DFT results

Formula, Symmetry, System, Method, Remark, Result, measured
rock-salt ZrC, Fm-3m, -, DFT-PBEsol, -, V/N 12.7 Å3/atom, "volume = 12.98 Å³/atom (298 K, diffraction)"
CaSr3, No. 221, -, DFT-PBE, "doubtful: the average over energy may be far from the value at the Fermi level itself, and can even change the other way", DOS within ~0.4 eV of E_F 1.243 states/eV per atom, -
HgLiP, No. 216, -, DFT-PBEsol, -, crystallographic density D_x 7.110 g cm⁻³; mean nearest-neighbour distance 2.625 angstrom; lattice parameter a 6.063 angstrom; mean bond length between the Hg site and its 4 nearest neighbours 2.625 angstrom, -
β-CSi, -, +2.4% uniaxial deformation along [110], EDIP (force field), -, "strain energy E_s 6.757 meV atom⁻¹; uniaxial stress (+ tensile, − compressive) 8.514 GPa", -